Simulation summary

formula  symmetry  case  measured  functional  remark  result
CSiO4  P-6m2, hexagonal  -  -  DFT (LDA)  -  theoretical density 2.201 g/cc; ⟨dNN⟩ 1.413 Å; cell parameter a 4.805 Å; lattice constant c 7.854 Å; average C-site bond length (4 nearest neighbors) 1.355 Å
TaNbN2  Pmma, orthorhombic  -1% uniaxial strain along [010]  -  LAK  -  N(E) within ~0.2 eV of EF 0.141 states/eV per atom
YbMn2Sb2  P-3m1, trigonal  -3% biaxial strain in the (0001) plane  unstrained YbMn2Sb2 (P-3m1): volume 26.35 Å³/atom (diffraction)  DFT-PBEsol  -  V/N 23 Å^3/atom
NbTi3O8  C222, orthorhombic  +1.5% shear strain between [100] and [010]  -  DFT-PBE  doubtful  N(E) within ~0.4 eV of EF 0.348 states/eV per atom; spin polarization near the Fermi level 26.76 %
K2CuAs  Cmcm, orthorhombic  at 3 GPa  -  DFT-PBE  -  directionally averaged hole effective mass (harmonic mean) 2.199 m_e
fluorite-type PtGa2  -  -  -  PET-MAD-S 1.6 (machine-learned potential)  -  longitudinal sound velocity vl (polycrystalline) 3.389 km s⁻¹; shear sound speed (polycrystalline) 0.933 km s⁻¹; Debye temperature from elastic constants 121.9 K
TaReS4  P-6m2, hexagonal  -  -  rev-vdW-DF2  -  cell parameter a 3.286 Å; lattice constant c 11.86 Å; theoretical density 7.420 g/cc; ⟨dNN⟩ 2.435 Å
Sn3CuO4  P4mm  -  -  PBE+D3(BJ)  -  N(E) within ~0.2 eV of EF 0.220 states/eV per atom; spin polarization near the Fermi level -0.21 %; maximum spin magnetic moment on a single atom 0.449 Bohr magnetons
InGaAlN3  P3m1, trigonal  -1.5% biaxial strain in the (0001) plane  -  PET-MAD-S 1.6+D3(BJ) (machine-learned potential)  -  elastic strain energy 6.560 meV per atom; mean in-plane stress σ∥ (positive = tensile) -5.880 GPa
Hg2STe  P3m1, trigonal  +1% uniaxial strain along [0001]  -  DFT-PBEsol  -  cell parameter a 4.367 Å; lattice constant c 7.276 Å; theoretical density 7.752 g/cc; ⟨dNN⟩ 2.622 Å; shortest Te–neighbor distance in the first coordination shell 2.774 Å; distance from tellurium to the furthest atom in its first coordination sphere 2.820 Å
CaSi2  P6/mmm, hexagonal  on the lattice of BaSi2  -  DFT-PBEsol  -  N(E) within ~0.2 eV of EF 0.560 states/eV per atom; Fermi-surface average of vF 7.248 10⁵ m/s; elastic modulus C11 36.82 GPa; elastic modulus C12 66.72 GPa; elastic modulus C13 5.98 GPa; elastic modulus C33 26.65 GPa
ReCr2O6  P42/mnm  -  -  PBE+U  -  magnetic moment per atom 0.8 μ_B/atom
InBN2  P3m1  -  -  PET-OMat-S (machine-learned potential)  -  formation enthalpy 0.1 eV per atom
SiGe3  P63mc  -  -  DFT-PBE  -  formation enthalpy 0.0 eV per atom
Nd2AlGaO6  R-3  -  -  revTPSS  -  maximum spin magnetic moment on a single atom 2.787 Bohr magnetons
TaSnS3Se  -  sheet, +2% biaxial strain in its plane  -  MS2  -  N(E) within ~0.2 eV of EF 0.353 states/eV per atom
CoZrH3  Cmcm, orthorhombic  spins alternating (001) planes  -  LDA (VWN)  -  theoretical energy band gap 0.0 eV
SnSiO4  Fmmm, orthorhombic  -  -  MACE-MPA-0 (machine-learned potential)  -  lowest optical-branch frequency at the BZ center (negative for an imaginary mode) -171.9 cm-1
ScSi2TaO8  I-4m2, tetragonal  +2% uniaxial strain along [001], other dimensions held  -  DFT-PBE  -  effective mass of electrons 1.77 m_e
AlGa2PAs2  Imm2  -  -  DFT-r2SCAN  -  longitudinal sound velocity vl (polycrystalline) 5.753 km s⁻¹; shear sound speed (polycrystalline) 3.359 km s⁻¹; Debye temperature from elastic constants 396.2 K
Zr5TiN6  Pmmm, orthorhombic  -  -  AM05  doubtful: it includes the strain energy of another functional's geometry  formation enthalpy -2.1 eV per atom
TaCoCu  Imma  -  -  DFT-r2SCAN  -  V/N 13 Å^3/atom
Zn4S3Se  P3m1, trigonal  +1.5% biaxial strain in the (0001) plane  -  DFT-PBEsol  -  strain along the (0001) plane normal -0.930 %
H3AlO3  P212121  -  H3AlO3 (P21/c): volume 7.39 Å³/atom (diffraction)  DFT-PBE  -  V/N 7 Å^3/atom